Ga₃P₂As (010) surface (Imm2, orthorhombic), slab thickness = 11.7 Å by DFT-LDA => calculated smallest direct gap 1.429 eV
In₃ScTe₄, film, in (100) orientation,, thickness ≈ 8 Å, Se substituted for the outermost Te by HSE06 hybrid DFT => calculated smallest direct gap 1.380 eV
GaS (R-3m, rhombohedral), two-dimensional crystal, layer count 3 by LDA (VWN) => calculated smallest direct gap 1.728 eV; vs expt.: GaS (3-layer polytype, R-3m): band gap = 2.55 eV (film, room-temperature photoluminescence)
Sn₂ZnO₅ (001) surface (Cmcm, orthorhombic), slab thickness = 10.3 Å by revTPSS => calculated smallest direct gap 1.120 eV
MoWS₃Se (Cm, monoclinic), two-dimensional crystal, thickness 1 layer by HSE06@PBE => calculated smallest direct gap 2.263 eV
AlGa₂In₃P₆ (100) surface (C2, monoclinic), slab thickness = 12.0 Å by HSE06@PBE => calculated smallest direct gap 1.913 eV
HfSe₂ (P6₃/mmc, hexagonal), two-dimensional crystal, layer count 4 by GGA-PBE (remark: doubtful: the gap is so narrow that the bands may be crossed or inverted) => calculated smallest direct gap 0.851 eV; vs expt.: bulk HfSe2 (1T, P-3m1): smallest direct gap = 2.02 eV (reflectivity)
CdZnTe2 (P3m1), (11-20) surface, 6.6 Å film by GGA-PBE => calculated smallest direct gap 2.038 eV
diamond cubic Si (001) surface, 9.6 Å slab, dangling bonds saturated with H by GGA-PBE => calculated smallest direct gap 1.324 eV; vs expt.: bulk Si (Fd-3m): smallest direct gap = 3.4 eV (300 K)
romarchite (SnO), two-dimensional crystal, layer count 3 by MS2 => calculated smallest direct gap 1.901 eV; vs expt.: bulk SnO (P4/nmm): smallest direct gap = 2.27 eV
PtZrGe (110) surface (F-43m, cubic), slab thickness = 10.8 Å by HSE06 hybrid DFT => calculated smallest direct gap 0.554 eV
Al₃Ga₂As₅ (100) surface (Imm2, orthorhombic), slab thickness = 8.1 Å by PBE0@PBE => calculated smallest direct gap 2.443 eV